Computed values

Formula, Space group, System, Method, Result, measured
InSiO3, P-31m, -3% uniaxial strain along [1-100], HSE06 hybrid DFT, a 5.098 Å; unit-cell parameter c 5.817 Å; calculated density 4.750 g cm⁻³; ⟨d_NN⟩ 1.751 Å; minimum first-shell coordination distance d_min of In 2.133 Å; maximum first-shell In–neighbour separation r_max 2.179 Å, -
ZrSnSe₂Te₂, P-3m1, -3% (0001) biaxial strain, r2SCAN+D3(BJ), a 3.816 Å; unit-cell parameter c 13.25 Å; calculated density 6.193 g cm⁻³; ⟨d_NN⟩ 2.791 Å; minimum first-shell coordination distance d_min of Sn 2.882 Å; maximum first-shell Sn–neighbour separation r_max 2.882 Å, -
NbGe, Immm, +0.75% uniaxial strain along [100], r2SCAN meta-GGA, a 3.454 Å; b-axis lattice constant 5.186 Å; unit-cell parameter c 7.911 Å; calculated density 7.759 g cm⁻³; ⟨d_NN⟩ 2.582 Å; minimum first-shell coordination distance d_min of Ge 2.479 Å, -
Sn₃CoNi₁₂, P4/mmm, -, DFT (PBEsol), a 3.642 Å; unit-cell parameter c 14.41 Å; calculated density 9.728 g cm⁻³; ⟨d_NN⟩ 2.520 Å, -
CdSiN₂, I-42d, +2.4% (001) biaxial strain, HSE06 hybrid DFT, a 4.910 Å; unit-cell parameter c 7.905 Å; calculated density 5.873 g cm⁻³; ⟨d_NN⟩ 1.891 Å; minimum first-shell coordination distance d_min of Cd 2.311 Å; maximum first-shell Cd–neighbour separation r_max 2.311 Å, -
C₇H₉NO₂S, P1, at a pressure of 2 GPa, HSE06+D3, a 4.841 Å; b-axis lattice constant 8.000 Å; unit-cell parameter c 9.486 Å; calculated density 1.649 g cm⁻³; ⟨d_NN⟩ 1.155 Å; minimum first-shell coordination distance d_min of N 1.015 Å, "C7H9NO2S (P1): a = 5.156, b = 8.325, c = 9.858 Å (single crystal, 295 K, single-crystal X-ray diffraction, on the paper's own axes)"
NaUO4, R-3m, +1.2% biaxial strain in the (0001) plane, r2SCAN meta-GGA, a 4.026 Å; unit-cell parameter c 17.29 Å; calculated density 6.670 g cm⁻³; ⟨d_NN⟩ 2.123 Å; minimum first-shell coordination distance d_min of O 1.847 Å; maximum first-shell O–neighbour separation r_max 2.330 Å, "unstrained NaUO4 (R-3m): a = 3.954, c = 17.66 Å (diffraction)"
Mo3Pt5, Pmm2, +2.4% uniaxial strain along [100], r2SCAN meta-GGA, a 4.043 Å; b-axis lattice constant 5.457 Å; unit-cell parameter c 5.591 Å; calculated density 17.01 g cm⁻³; ⟨d_NN⟩ 2.653 Å; minimum first-shell coordination distance d_min of Pt 2.677 Å, -
V₃B₂, P4/mbm, -1.6% (001) biaxial strain, r2SCAN meta-GGA, a 5.615 Å; unit-cell parameter c 3.038 Å; calculated density 6.049 g cm⁻³; ⟨d_NN⟩ 2.062 Å; minimum first-shell coordination distance d_min of B 1.764 Å; maximum first-shell B–neighbour separation r_max 1.764 Å, "unstrained V3B2 (P4/mbm): a = 5.746, c = 3.032 Å, density 5.83 g/cm³ (X-ray)"
C4H12Cl2CoN20, P4nc, -, r2SCAN meta-GGA, a 9.471 Å; unit-cell parameter c 8.731 Å; calculated density 1.993 g cm⁻³; ⟨d_NN⟩ 1.228 Å; minimum first-shell coordination distance d_min of H 1.012 Å; maximum first-shell H–neighbour separation r_max 1.024 Å, "a = 9.739, c = 8.414 Å (153 K, diffraction)"
Mn₂Ir₂Co₂GaSi, P-4m2, -0.75% (001) biaxial strain, DFT (PBEsol), a 4.074 Å; unit-cell parameter c 5.917 Å; calculated density 12.01 g cm⁻³; ⟨d_NN⟩ 2.497 Å; minimum first-shell coordination distance d_min of Mn 2.476 Å; maximum first-shell Mn–neighbour separation r_max 2.560 Å, -
Nd₂Co₂Al, Immm, at a pressure of 20 GPa, DFT (PBEsol), a 4.087 Å; b-axis lattice constant 5.189 Å; unit-cell parameter c 7.131 Å; calculated density 9.516 g cm⁻³; ⟨d_NN⟩ 2.474 Å; minimum first-shell coordination distance d_min of Co 2.424 Å, -
ordered SrHf₀.₅Ti₀.₅Se₃, P4mm, at a pressure of 1.5 GPa, r2SCAN meta-GGA, a 5.066 Å; unit-cell parameter c 10.18 Å; calculated density 5.563 g cm⁻³; ⟨d_NN⟩ 2.669 Å; minimum first-shell coordination distance d_min of Hf 2.482 Å; maximum first-shell Hf–neighbour separation r_max 2.725 Å, -
HgZn₅S₅Se, P3m1, under uniaxial strain of -2.4% in the [0001] direction, HSE06 hybrid DFT, a 3.942 Å; unit-cell parameter c 18.91 Å; calculated density 5.005 g cm⁻³; ⟨d_NN⟩ 2.360 Å; minimum first-shell coordination distance d_min of Se 2.429 Å; maximum first-shell Se–neighbour separation r_max 2.445 Å, -
AgCO₃, R-3c, +1% (0001) biaxial strain, r2SCAN meta-GGA, a 5.013 Å; unit-cell parameter c 15.78 Å; calculated density 4.871 g cm⁻³; ⟨d_NN⟩ 1.491 Å; minimum first-shell coordination distance d_min of Ag 2.304 Å; maximum first-shell Ag–neighbour separation r_max 2.304 Å, -
Sr₃Cu₂Zn₂As₄, P-3m1, +2.4% (0001) biaxial strain, r2SCAN meta-GGA, a 4.341 Å; unit-cell parameter c 15.61 Å; calculated density 5.348 g cm⁻³; ⟨d_NN⟩ 2.720 Å; minimum first-shell coordination distance d_min of Zn 2.570 Å; maximum first-shell Zn–neighbour separation r_max 2.601 Å, -
Ti₃Ru₂Ga₃, P-62m, -, r2SCAN meta-GGA, a 6.887 Å; unit-cell parameter c 3.038 Å; calculated density 7.383 g cm⁻³; ⟨d_NN⟩ 2.627 Å, -
AgGaP₂Se₆, P-31c, +1% (0001) biaxial strain, HSE06+D3, a 6.435 Å; unit-cell parameter c 13.61 Å; calculated density 4.856 g cm⁻³; ⟨d_NN⟩ 2.308 Å; minimum first-shell coordination distance d_min of Se 2.196 Å; maximum first-shell Se–neighbour separation r_max 2.196 Å, "unstrained AgGaP2Se6 (β, trigonal): density 5.05 g/cm³ (calculated from lattice parameters, X-ray density); unstrained AgGaP2Se6 (P-31c): a = 6.375, c = 13.32 Å (diffraction)"
Co₂Cu₃In₅, P3m1, at a pressure of 12 GPa, r2SCAN meta-GGA, a 2.952 Å; unit-cell parameter c 20.90 Å; calculated density 9.293 g cm⁻³; ⟨d_NN⟩ 2.586 Å; minimum first-shell coordination distance d_min of Cu 2.398 Å; maximum first-shell Cu–neighbour separation r_max 2.652 Å, -
PbMgS₂, P3m1, -, r2SCAN meta-GGA, a 4.081 Å; unit-cell parameter c 7.807 Å; calculated density 4.359 g cm⁻³; ⟨d_NN⟩ 2.544 Å; minimum first-shell coordination distance d_min of Pb 2.747 Å; maximum first-shell Pb–neighbour separation r_max 2.747 Å, -
C3F6, P-1, at 4 GPa, r2SCAN+D3(BJ), a 5.512 Å; b-axis lattice constant 5.840 Å; unit-cell parameter c 6.014 Å; calculated density 2.692 g cm⁻³; ⟨d_NN⟩ 1.323 Å; minimum first-shell coordination distance d_min of F 1.299 Å, -
Mg2SnO4, C2/m, -, r2SCAN meta-GGA, a 10.81 Å; b-axis lattice constant 3.168 Å; unit-cell parameter c 5.133 Å; calculated density 4.808 g cm⁻³; ⟨d_NN⟩ 1.971 Å; conventional unit cell angle β 114.6 deg, Mg2SnO4 (Fd-3m): density 4.74 g/cm³
Tl2MnSnTe4, I-42m, -1% biaxial strain in the (001) plane, r2SCAN meta-GGA, a 8.559 Å; unit-cell parameter c 7.170 Å; calculated density 6.910 g cm⁻³; ⟨d_NN⟩ 2.982 Å; minimum first-shell coordination distance d_min of Mn 2.782 Å; maximum first-shell Mn–neighbour separation r_max 2.782 Å, "unstrained Tl2MnSnTe4 (I-42m): a = 8.45, c = 7.108 Å (175 K, diffraction)"
GaBiS, C2/m, +0.5% (100) biaxial strain, HSE06+D3, a 12.23 Å; b-axis lattice constant 3.902 Å; unit-cell parameter c 7.562 Å; calculated density 6.147 g cm⁻³; ⟨d_NN⟩ 2.468 Å; minimum first-shell coordination distance d_min of Bi 2.691 Å, -